With DFT (PBE), we obtain for a (10-10)-oriented wurtzite mercury sulfide surface (thickness t = 11.0 Å) (remark: doubtful) a calculated energy gap of 0.44 eV. In the lab, bulk HgS (trigonal) shows a band gap of 2.0 eV (approximate value).

Calculations on YTlBr4 in Cmmm, no. 65 with HSE06@PBE yield a calculated energy gap of 3.93 eV.

Calculations on a (11-20)-oriented Al3InAsSb3 surface in R3m, no. 160 (thickness t = 4.3 Å) with PBEsol+D3(BJ) yield a calculated energy gap of 0.83 eV.

With mBJ, we obtain for In2HfSiO7 in Cm, no. 8 a calculated energy gap of 4.94 eV.

Calculations on Na2TaNbO6 in R3, no. 146 with HSE06@PBE yield a calculated energy gap of 4.53 eV.

With PBE0@PBE, we obtain for a (100)-oriented InAlO3 surface in C2/m, no. 12 (thickness t = 12.6 Å) a calculated energy gap of 4.84 eV.

With MS2, we obtain for a (11-20)-oriented SnGeSeTe surface in R3m, no. 160 (thickness t = 6.3 Å) a calculated energy gap of 0.53 eV.

Calculations on a (001)-oriented alpha-cristobalite silica surface (thickness t = 5.2 Å) with HSE06@PBE yield a calculated energy gap of 5.22 eV. When bulk SiO2 (quartz, P3121) is measured, the band gap is 9.0 eV (approximate).

Calculations on a (001)-oriented Ti2GeSi3 surface in P2/c, no. 13 (thickness t = 8.6 Å) with WC yield a calculated energy gap of 0.00 eV.

Calculations on a (100)-oriented RuAl2 surface in I4/mmm, no. 139 (thickness t = 7.9 Å) with HSE06 hybrid DFT yield a calculated energy gap of 0.00 eV. Experimentally, bulk RuAl2 (Fddd) has a band gap of 0.3 eV (polycrystal, 95% dense, Arrhenius fit of resistivity above 500 K).

With optB86b-vdW, we obtain for the (11-20) surface of CaCuP in P63/mmc (8.0 Å film) a calculated energy gap of 0.72 eV. When CaCuP (hexagonal, planar Cu-P sheets, P63/mmc) is measured, the band gap is 0.9 eV (film, optical transmission and reflection).

With HSE06+D4, we obtain for Ga3AsN2 in Cmc21 a calculated energy gap of 2.36 eV.

With r2SCAN+D3(BJ)-ATM, we obtain for NaLiH2 in P4/mmm, no. 123 a calculated energy gap of 4.34 eV.

Calculations on Cd2TeSe in P-4m2, no. 115 with DFT (PBE) yield a calculated energy gap of 0.40 eV.

Calculations on a (100)-oriented Ag2InGaSe4 surface in I-4, no. 82 (thickness t = 12.0 Å) with HSE06@PBE yield a calculated energy gap of 1.31 eV. When bulk AgGa0.5In0.5Se2 (alloy, I-42d) is measured, the band gap is 1.4 eV (optical transmission edge).

Calculations on an isolated sheet of orthorhombic germanium selenide (2 monolayers) with DFT-LDA yield a calculated energy gap of 0.65 eV. Experimentally, GeSe (Pnma) has a band gap of 1.26 eV (nanostructure, 4 layers, diffuse reflectance).

With r2SCAN+D3(BJ), we obtain for an isolated sheet of BiSbSeTe2 in C2/m, no. 12 (thickness 1 layer) a calculated energy gap of 0.93 eV.

With HSE06 hybrid DFT, we obtain for a (11-20)-oriented wurtzite cadmium selenide surface (thickness t = 8.6 Å) a calculated energy gap of 2.50 eV. Experimentally, bulk CdSe (P63mc) has a band gap of 1.7 eV (300 K).

With HSE06@PBE, we obtain for a (010)-oriented GaAl2As3 surface in Imm2, no. 44 (thickness t = 18.3 Å) a calculated energy gap of 1.61 eV.

With HSE06 hybrid DFT, we obtain for AuAsP2Se7 in C2, no. 5 a calculated energy gap of 1.10 eV.

Calculations on a (100)-oriented ScVSi2 surface in Pmn2_1, no. 31 (thickness t = 5.4 Å) with DFT (PBEsol) yield a calculated energy gap of 0.00 eV.

With DFT-LDA, we obtain for LaYAl2O6 in R32, no. 155 a calculated energy gap of 4.57 eV.

Calculations on Ag3NbTe3S in R3m, no. 160 with DFT-LDA yield a calculated energy gap of 0.85 eV.

Calculations on a (111)-oriented silicon surface (slab thickness 12.6 Å, H-passivated) with DFT (PBEsol) yield a calculated energy gap of 0.89 eV. In experiments on bulk Si (Fd-3m), the band gap is 1.17 eV (0 K).

With r2SCAN+D3(BJ), we obtain for Al5InP4As2 in Cm, no. 8 a calculated energy gap of 1.42 eV.

With HSE06@PBE, we obtain for the (110) surface of zinc-blende SnC in F-43m (10.7 Å film, hydrogen-capped) a calculated energy gap of 2.48 eV.

With PBE+D4, we obtain for Hg2SSe in P3m1, no. 156 a calculated energy gap of 0.00 eV.

Calculations on Bi4O4IBr3 in Pm, no. 6 with r2SCAN meta-GGA yield a calculated energy gap of 2.58 eV. Measurements on Bi4O4IBr3 (alloy, P4/nmm) find a band gap of 1.94 eV (diffuse-reflectance absorption edge).

With HSE03, we obtain for Cd6S3Te2Se in P31m a calculated energy gap of 0.98 eV.

Calculations on a (11-20)-oriented beta-potassium bismuth sulfide surface (thickness t = 12.3 Å) with DFT (PBEsol) yield a calculated energy gap of 1.78 eV. Measurements on KBiS2 (R-3m) find an optical gap of 1.55 eV (at room temperature, by diffuse reflectance, on a powder).

Calculations on an isolated sheet of MnReS4 in P-1, no. 2 (2 monolayers) with DFT (PBE) (remark: doubtful) yield a calculated energy gap of 0.86 eV.

With revPBE, we obtain for the (111) face of awaruite (Ni3Fe) (thickness t = 4.1 Å) a calculated energy gap of 0.00 eV.